Q: What does PET-OMat-S (machine-learned potential) give for TiMoPtAl₃ in Amm2, orthorhombic?
A: The E_f is -0.58 eV atom⁻¹.

In experiments on Al2O3 (corundum, R-3c) at ambient pressure, the highest zone-centre phonon is 751 cm⁻¹ (ceramic, Raman backscattering).
Task: estimate the r²SCAN result for alumina in P6₃/mmc, hexagonal (P = 12 GPa) (remark: without LO-TO splitting).
Answer: highest optical phonon frequency at Γ 929 cm^-1

Q: What does MACE-MPA-0 (machine-learned potential) give for strontium metaniobate in Pbam, orthorhombic?
A: The compression modulus is 106 GPa.

Q: What does PBEsol give for BaSr2NiO4 in C2/c (at 2.5 GPa)?
A: The magnetic moment per atom is 0.25 μB/atom.

Q: What does PBEsol give for Be2Zn3S4Se in I-4m2 (+2.4% shear strain between [100] and [001])?
A: The strain energy Es is 1.765 meV atom⁻¹ and the stress in shear is 1.334 GPa.

Task: estimate the rev-vdW-DF2 result for LiCuGa2Se2S2 in C2.
Answer: electron band mass 0.15 m_e

Q: What does r2SCAN+SOC give for BaIn₂Te₃Se in C2, monoclinic?
A: The directionally averaged hole effective mass (harmonic mean) is 0.531 m_e and the ΔH_mix relative to BaIn₂Te₄ (I422) and BaIn₂Se₄ (I422) is 11.40 meV atom⁻¹.

Task: estimate the HSEsol result for Ge4As7N in R3.
Answer: density of states within about 0.4 eV of the Fermi energy 0.258 states/eV per atom

Task: estimate the PET-OMat-S (machine-learned potential) result for ordered AlAs₀.₂₅Sb₀.₇₅ in I4̄2m, tetragonal.
Answer: GH 30.58 GPa, Hill-averaged Young's modulus 76.74 GPa, C11 80.08 GPa, C12 38.03 GPa, C13 38.20 GPa and C33 79.95 GPa

Task: estimate the HSEsol result for BeMn₃Te₄ in Cm, monoclinic.
Answer: mean atomic volume 28.8 Å^3/atom

Task: estimate the HSE06 result for PdInAgCu in P4mm, tetragonal (remark: doubtful: the cell is unstable against strain in DFT).
Answer: C11 96.23 GPa, C12 109.6 GPa, C13 90.49 GPa, C33 130.6 GPa and C44 38.63 GPa

Task: estimate the MS2 result for LiGeP in P3m1, trigonal.
Answer: computed smallest valence-to-conduction band gap at the same k-point 2.138 eV